Compound & Symmetry & System & observed & Method & Calculated direct band gap [eV] \\
\hline
Pb3S2Se & P-3m1 & +1.5% uniaxial strain along [11-20], other dimensions held & - & HSE06@PBE & 0.638 \\
Cd$_{4}$HgS$_{5}$ & Imm2, No. 44 & - & - & LDA & 0.497 \\
WMoO$_{6}$ & P2$_{1}$, No. 4 & -3% biaxial strain in (001), no Poisson relaxation & - & HSE06@PBE & 3.092 \\
GeSi$_{2}$O$_{6}$ & C222, No. 21 & 6 GPa & - & LDA & 4.479 \\
InPS$_{4}$ & I$\bar{4}$, No. 82 & 1 GPa & InPS4 (I-4) at ambient pressure: band gap = 3.44 eV & GGA-PBE & 2.446 \\
Na$_{2}$CaNI & P4/mmm, No. 123 & [100] axis strained uniaxially by -1.5% & - & PBE0+D4 & 1.651 \\
α-cristobalite silicon dioxide & P4$_{1}$2$_{1}$2, No. 92 & - & SiO2 (P42/mnm): optical gap = 8.75 eV (single crystal, 290 K, optical absorption threshold) & r²SCAN & 6.324 \\
MgCdSn$_{2}$O$_{6}$ & R3, No. 146 & - & - & GGA-PBE & 1.788 \\
yttrium tantalate & P2$_{1}$, No. 4 & +2% (001) biaxial strain & unstrained YTaO4 (C2/c): optical gap = 5.0 eV (single crystal, absorption edge from Tauc plots of polarized transmittance) & WC & 3.158 \\
Al$_{3}$AsSb$_{2}$ & P3m1, No. 156 & - & - & GW (G₀W₀@PBE) & 0.917 \\
Sn2HfS6 & P-3m1 & -3% biaxial strain in the (0001) plane, other dimensions held & - & HSE06@PBE & 2.389 \\
HgZn3S4 & Pm & +3% biaxial strain in the (010) plane & - & HSE06@PBE & 1.826 \\
ScGaB$_{2}$N$_{4}$ & Amm2, No. 38 & [010] axis strained uniaxially by -0.5% & - & AM05 & 2.000 \\
YSc$_{2}$N$_{3}$ & C2/m, No. 12 & +1.5% (001) biaxial strain & - & r²SCAN & 1.128 \\
LaYAl$_{2}$O$_{6}$ & I$\bar{4}$2m, No. 121 & 1.5 GPa & - & GGA-PBE & 3.691 \\
Mg$_{4}$HfTiO$_{8}$ & P222$_{1}$, No. 17 & +1.6% (001) biaxial strain & - & TPSS & 3.728 \\